Ba-Cu compound BaCu (R3̄m), (112̄0) facet, 4.4 Å film; rev-vdW-DF2; electron work function: 2.63 eV; vs observed: BaCu (P63/mmc): work function 2.5 eV
Ni-Cu-Al compound NiCu₂Al₃ (P4/mmm), (110) facet, 10.4 Å film; r²SCAN+rVV10; electron work function: 4.72 eV
CaZnAl (Imm2), (100) surface, 6.8 Å film; GGA-PBEsol; electron work function: 3.59 eV
Ru-In compound RuIn₃, (100)-cut slab, about 7 Å thick, with Ga for the outermost In; r²SCAN; electron work function: 4.09 eV